{"compound": "As1 Hg1 P1", "space_group": "R3m", "method": "MACE-MPA-0 (machine-learned potential)", "remark": "doubtful: it relaxed to a cell whose proportions differ from the given one's by over 8%", "volume per atom [Å³ per atom]": 28.7}
{"compound": "Si2Ge3C", "space_group": "Imm2", "method": "r2SCAN", "B0 [GPa]": 103}
{"compound": "2H-SnS2", "method": "r2SCAN+D3(BJ)", "volume per atom [Å³ per atom]": 23.0}
{"compound": "Cu2 O3 Sr1", "space_group": "Cmmm", "system": "15 GPa", "method": "SevenNet-l3i5 (machine-learned potential)", "volume per atom [Å³ per atom]": 11.7}
{"compound": "Ag1 Ga2 Sc3", "space_group": "P4/mmm", "method": "HSE06", "formation energy per atom [eV per atom]": -0.53}
{"compound": "O1 S1 Sb1", "space_group": "I4/mmm", "system": "uniaxial [110] strain of -2%", "method": "LDA", "DOS within ~0.2 eV of EF [states/eV per atom]": 0.095}
{"compound": "MoNb4N5", "space_group": "P-6m2", "method": "HISS", "calculated band gap Eg [eV]": 0.00}
{"compound": "As1 Bi2 In4 P1", "space_group": "I-4", "method": "PET-MAD-S 1.6+D3(BJ) (machine-learned potential)", "B0 [GPa]": 49}
{"compound": "Al1 As2 Ga2 N1", "space_group": "I-4m2", "method": "SOGGA11", "formation energy per atom [eV per atom]": -0.15}
{"compound": "CuSiSO2", "space_group": "Pmc21", "system": "at 2 GPa", "method": "PBEsol+D3", "calculated band gap Eg [eV]": 0.00}
{"compound": "CsH2I", "space_group": "Pmmn", "method": "WC", "remark": "doubtful", "orientationally averaged effective hole mass (harmonic average) [mₑ]": 1.532}
{"compound": "NaHgBiBr3Cl3", "space_group": "P1", "method": "r2SCAN+D4", "remark": "doubtful: it includes the strain energy of another functional's geometry", "formation energy per atom [eV per atom]": -1.19}
{"compound": "hexagonal InGaO3", "space_group": "P63/mmc", "method": "LDA", "volume per atom [Å³ per atom]": 11.4, "experiment": "volume = 11.42 Å³/atom (diffraction)"}
{"compound": "Ag1 Ga1 S2", "space_group": "P3m1", "method": "r2SCAN", "ε(0)": 32.9, "experiment": "Ag1 Ga1 S2 (chalcopyrite, I-42d): static permittivity = 8.37"}
{"compound": "Ca5 O1 Sb2 Te1", "space_group": "P4/mmm", "method": "r2SCAN", "effective mass of electrons [mₑ]": 0.26}
{"compound": "Hg2 Te3 Zn1", "space_group": "I212121", "method": "PET-OMat-S (machine-learned potential)", "formation energy per atom [eV per atom]": -0.16}
{"compound": "Ta3Li2", "space_group": "I4/mmm", "method": "r2SCAN", "lowest zone-center optical phonon frequency (negative if imaginary) [1/cm]": 89.17}
{"compound": "KInO2", "space_group": "R-3m", "method": "MACE-MPA-0 (machine-learned potential)", "formation energy per atom [eV per atom]": -1.71}
{"compound": "Cu4 In1 Mg1", "space_group": "F-43m", "method": "r2SCAN", "formation energy per atom [eV per atom]": -0.12}
{"compound": "Br1 Cl1 I1 La1", "space_group": "R3m", "method": "HSE06+D3", "density [g/cc]": 4.462, "mean nearest-neighbor separation [angstrom]": 3.076, "lattice constant a [angstrom]": 4.810, "lattice constant c [angstrom]": 21.24, "mean distance d_avg of the 3 nearest atoms from the Cl site [angstrom]": 2.778}
{"compound": "Rb2PdF6", "space_group": "P-3m1", "system": "at 5 GPa", "method": "r2SCAN+D3(BJ)", "remark": "without LO-TO splitting", "ω_max(Γ) [1/cm]": 610}
{"compound": "F2 H3", "space_group": "P1", "system": "4.5 GPa", "method": "PET-OMAD-S+D3(BJ) (machine-learned potential)", "remark": "without LO-TO splitting", "ω_max(Γ) [1/cm]": 4175}
{"compound": "Sn2ZrS3Te3", "space_group": "P3m1", "method": "rVV10", "volume per atom [Å³ per atom]": 28.0}
{"compound": "Ag1 Hf4 Pt1", "space_group": "P4/mmm", "method": "HSE06", "lowest zone-center optical phonon frequency (negative if imaginary) [1/cm]": 59.72}